Comparing methods with experiment: volume

C6H4Cl3N (P21)
- calculated, r2SCAN+rVV10: 12.7 Å³/atom
- expt.: 13.11 Å³/atom (100 K, diffraction)

Pd5Ga3 (Pbam)
- calculated, DFT-PBEsol: 14.3 Å³/atom
- calculated, DFT-PBE: 15.02 Å³/atom
- calculated, PET-OMat-S (machine-learned potential): 15.06 Å³/atom
- calculated, DFT-r2SCAN: 14.56 Å³/atom
- expt.: 14.35 Å³/atom (diffraction)

Rb2Cd5As4 (Cmcm)
- calculated, r2SCAN+rVV10: 26.68 Å³/atom
- calculated, DFT-r2SCAN: 27.29 Å³/atom
- expt.: 26.81 Å³/atom (200 K, diffraction)

Na3Cu(CO3)(PO4) (P21/m)
- calculated, r2SCAN+U: 11.43 Å³/atom
- calculated, DFT-r2SCAN: 11.44 Å³/atom
- expt.: 11.52 Å³/atom (300 K, diffraction)

Mg5Rh2 (P63/mmc)
- calculated, revTPSS: 18.08 Å³/atom
- calculated, DFT-r2SCAN: 18.09 Å³/atom
- calculated, DFT-PBEsol: 17.94 Å³/atom
- expt.: 18.09 Å³/atom (diffraction)

LiYMo2O8 (P-1)
- calculated, DFT-r2SCAN: 12.96 Å³/atom
- calculated, DFT-HSE06: 13.14 Å³/atom
- expt.: 13.00 Å³/atom (diffraction)

arsenopyrite-type RhSb2
- calculated, DFT-PBEsol: 21.64 Å³/atom
- calculated, N12: 21.17 Å³/atom
- calculated, rev-vdW-DF2: 22.29 Å³/atom
- calculated, DFT-PBE: 22.58 Å³/atom
- calculated, DFT-r2SCAN: 22.17 Å³/atom
- expt.: 21.58 Å³/atom (diffraction)

C24H12I4N2 (P-1)
- calculated, r2SCAN+rVV10: 13.13 Å³/atom
- expt.: 14.60 Å³/atom (293 K, diffraction)
- expt.: 13.93 Å³/atom (293 K, diffraction)

C6H4N4O3Zn (P21/c)
- calculated, r2SCAN+rVV10: 10.3 Å³/atom
- expt.: 10.70 Å³/atom (293 K, diffraction)

Rh18Zn11B8 (P4/mbm)
- calculated, DFT-r2SCAN: 12.09 Å³/atom
- expt.: 12.14 Å³/atom (diffraction)

C3H2F3N (P212121)
- calculated, r2SCAN+rVV10: 11.45 Å³/atom
- expt.: 12.58 Å³/atom (163 K, diffraction)

LuCo3B2 (P6/mmm)
- calculated, DFT-PBEsol: 10.28 Å³/atom
- calculated, DFT (LDA): 10.03 Å³/atom
- calculated, PBE0: 10.72 Å³/atom
- calculated, DFT-HSE06: 10.9 Å³/atom
- calculated, SevenNet-0 (machine-learned potential): 10.67 Å³/atom
- expt.: 10.77 Å³/atom (diffraction)